Crystal & Symmetry & Case & Theory & Remark & Result & measured \\
\hline
RbLaO2 & R-3m & - & hybrid DFT (HSE06) & - & calculated electronic band gap 4.9 eV & - \\
TaSbO$_4$ & Pnna & - & hybrid DFT (HSE06) & - & calculated direct gap E$_g$^dir 4.16 eV; calculated density 7.41 g/cm³; energy relative to competing phases -25 meV atom⁻¹ & TaSbO4 (stibiotantalite, Pna21): density 7.53 g/cm³; TaSbO4 (Pna21): band gap 3.7 eV (powder, diffuse reflectance) \\
Lu$_2$Cu$_2$Sn & P4/mbm & (221) surface plane & DFT (r2SCAN) & - & vacuum work function 3.6 eV & - \\
ordered W$_{0.75}$Mo$_{0.25}$Se$_2$ & P$\bar{6}$m2 & - & DD-r2SCANH with spin-orbit coupling & - & calculated electronic band gap 1.3 eV & - \\
Ru$_5$Si$_3$ & Pbam & - & DFT (r2SCAN) & - & shear modulus 123 GPa; Young modulus 319 GPa & - \\
Ca$_2$V$_3$O$_8$ & C2/m & - & r2SCAN+rVV10, without spin-orbit coupling, averaged at 300 K, over all directions & - & avg. m$_h$* 4.97 m₀ & - \\
Mg$_4$VO$_5$ & I4/m & (001) surface plane, on: cation, u: V 3 & r2SCAN+U with 3 eV on V & - & energy change upon CO adsorption on a metal or metalloid ion -0.85 eV; energy change upon H$_2$O adsorption on a metal or metalloid ion -0.66 eV; cation-site adsorption energy of CO relative to that of H$_2$O -0.19 eV & - \\
ordered Hf$_{0.5}$Zr$_{0.5}$ & P4/mmm & - & r2SCAN+rVV10 & - & incompressibility 98 GPa & - \\
Sr$_2$P$_2$S$_6$ & P2$_1$/c & - & hybrid DFT (HSE06) & - & calculated electronic band gap 4.3 eV & - \\
TmBiO$_3$ & R3c & - & DD-RSH-CAM & 4f levels left out & calculated electronic band gap 5.0 eV & - \\
LuMoO$_3$ & Pnma & - & r2SCAN+U & - & total magnetic moment per atom 0.0 Bohr magnetons per atom & - \\
CeMn₂Ge₄O₁₂ & P4/nbm & - & r2SCAN+U & - & average volume per atom 13 Å3/atom & - \\
Sc$_3$AgGa$_2$ & P$\bar{3}$m1 & (10$\bar{1}$0) surface plane & DFT (r2SCAN) & - & surface formation energy 1.4 J/m^2 & - \\
YFe$_6$Al$_6$ & Immm & - & DFT (r2SCAN) & - & calculated electronic band gap 0.0 eV & - \\
KMnPO$_4$·H$_2$O & Pmn2$_1$ & (010) surface plane & r2SCAN+U & - & surface formation energy 0.5 J/m^2 & - \\
Sr2MoO5 & P1 & - & DFT (r2SCAN) & - & ε$_{STH}$ − ε$_{VBM}$ 1.66 eV; hole self-trapping energy 0.76 eV; O-centered hole polaron level depth 1.66 eV & - \\